GGA-PBEsol gives tetragonal ordered ZnSe₀.₅S₀.₅ in P4̄m2 a polycrystalline shear modulus in the Voigt-Reuss-Hill approximation of 31.46 GPa, an E_Hill of 82.40 GPa, a highest Γ-point phonon frequency of the simulation cell of 301.4 cm-1, a mixing enthalpy with respect to F4̄3m ZnSe and F4̄3m ZnS of 9.879 meV per atom, a Poisson's ratio (Hill) of 0.309 and an isotropic aggregate V_P of 4.858 km s⁻¹.

In the lab, BP (F-43m) at ambient pressure shows a shear modulus of 136 GPa and a Young's modulus of 324 GPa. PET-OMAD-S (machine-learned potential) predicts that wurtzite boron monophosphide (at 16 GPa) has a polycrystalline shear modulus in the Voigt-Reuss-Hill approximation of 146.7 GPa, an E_Hill of 360.6 GPa, an elastic stiffness c11 of 429.3 GPa, an elastic stiffness c12 of 132.8 GPa, an elastic stiffness c13 of 91.13 GPa and an elastic stiffness c33 of 509.7 GPa.

In experiments on Bi (R-3m), the shear modulus is 12.7 GPa (293 K), the Young's modulus is 31.9 GPa (rhombohedral), the C11 is 63.22 GPa (single crystal, ultrasonic pulse echo), the C12 is 24.42 GPa (295 K, quoted from Pace et al.), the C13 is 24.5 GPa (single crystal, 300 K) and the C33 is 38.1 GPa (301 K). GGA-PBEsol predicts that elemental bismuth-I has a polycrystalline shear modulus in the Voigt-Reuss-Hill approximation of 14.60 GPa, an E_Hill of 38.93 GPa, an elastic stiffness c11 of 77.07 GPa, an elastic stiffness c12 of 30.35 GPa, an elastic stiffness c13 of 27.31 GPa and an elastic stiffness c33 of 43.22 GPa.

PET-OMAD-S (machine-learned potential) predicts that rock-salt ScP in Fm-3m has a polycrystalline shear modulus in the Voigt-Reuss-Hill approximation of 60.15 GPa, an E_Hill of 150.1 GPa, an elastic stiffness c11 of 239.3 GPa, an elastic stiffness c12 of 28.78 GPa, an elastic stiffness c44 of 40.60 GPa and a Poisson's ratio (Hill) of 0.247.

GGA-PBEsol predicts that hexagonal ordered Si₀.₅Sn₀.₅ in P6̄m2 (+0.75% biaxial strain in the (0001) plane) has a polycrystalline shear modulus in the Voigt-Reuss-Hill approximation of 35.32 GPa, an E_Hill of 88.15 GPa, an elastic stiffness c11 of 109.9 GPa, an elastic stiffness c12 of 35.78 GPa, an elastic stiffness c13 of 25.20 GPa and an elastic stiffness c33 of 132.4 GPa.

LDA predicts that tetragonal ordered Cs₀.₅Rb₀.₅I in P4/mmm has a polycrystalline shear modulus in the Voigt-Reuss-Hill approximation of 5.58 GPa, an E_Hill of 14.77 GPa, a highest Γ-point phonon frequency of the simulation cell of 87.54 cm-1, a Poisson's ratio (Hill) of 0.324, an isotropic aggregate V_P of 2.303 km s⁻¹ and a polycrystalline shear wave velocity of 1.176 km s⁻¹.

In experiments on AgCl (Fm-3m), the shear modulus is 7.1 GPa, the Young's modulus is 20 GPa, the C11 is 59.85 GPa (NaCl type, single crystal, 300 K, adiabatic), the C12 is 36.4 GPa (rock-salt, single crystal, 300 K), the C44 is 6.2 GPa (295 K) and the Poisson's ratio is 0.414 (isotropic average of measured elastic constants). GGA-PBE predicts that rock-salt AgCl in Fm-3m has a polycrystalline shear modulus in the Voigt-Reuss-Hill approximation of 7.07 GPa, an E_Hill of 20.09 GPa, an elastic stiffness c11 of 54.50 GPa, an elastic stiffness c12 of 37.25 GPa, an elastic stiffness c44 of 6.18 GPa and a Poisson's ratio (Hill) of 0.422.

When MgB2 (P6/mmm) is measured, the shear modulus is 115.6 GPa (polycrystal, 295 K, resonant ultrasound spectroscopy) and the Young's modulus is 273.5 GPa (ceramic, resonant ultrasound spectroscopy). PET-OMAD-S (machine-learned potential) gives AlB2-type magnesium diboride a polycrystalline shear modulus in the Voigt-Reuss-Hill approximation of 121.8 GPa, an E_Hill of 288.7 GPa, an elastic stiffness c11 of 442.8 GPa, an elastic stiffness c12 of 77.42 GPa, an elastic stiffness c13 of 16.33 GPa and an elastic stiffness c33 of 305.4 GPa.

Experimentally, unstrained SiC (6H, P63mc) has a shear modulus of 194 GPa (ceramic, representative of fully dense polycrystal) and a Young's modulus of 450 GPa (approximate value). GGA-PBEsol gives trigonal carborundum in P3m1 (+1.5% biaxial strain in the (0001) plane) a polycrystalline shear modulus in the Voigt-Reuss-Hill approximation of 162.9 GPa, an E_Hill of 378.2 GPa, an elastic stiffness c11 of 439.2 GPa, an elastic stiffness c12 of 65.32 GPa and an elastic stiffness c13 of 46.41 GPa.

PET-OMAD-S (machine-learned potential) predicts that cubic AuIn₂ in Fm3̄m has a polycrystalline shear modulus in the Voigt-Reuss-Hill approximation of 15.23 GPa, an E_Hill of 42.50 GPa, an elastic stiffness c11 of 85.27 GPa, an elastic stiffness c12 of 58.80 GPa, an elastic stiffness c44 of 16.73 GPa and a Poisson's ratio (Hill) of 0.395.

PET-OMAD-S (machine-learned potential) gives cubic MgCuSn in F4̄3m a polycrystalline shear modulus in the Voigt-Reuss-Hill approximation of 36.54 GPa, an E_Hill of 92.86 GPa, an elastic stiffness c11 of 113.9 GPa, an elastic stiffness c12 of 44.28 GPa, an elastic stiffness c44 of 37.75 GPa and a Poisson's ratio (Hill) of 0.271.

GGA-PBEsol gives BeWO4 in F-43m a polycrystalline shear modulus in the Voigt-Reuss-Hill approximation of 28.18 GPa, an E_Hill of 76.27 GPa, a Poisson's ratio (Hill) of 0.353, an isotropic aggregate V_P of 5.917 km s⁻¹ and a polycrystalline shear wave velocity of 2.819 km s⁻¹.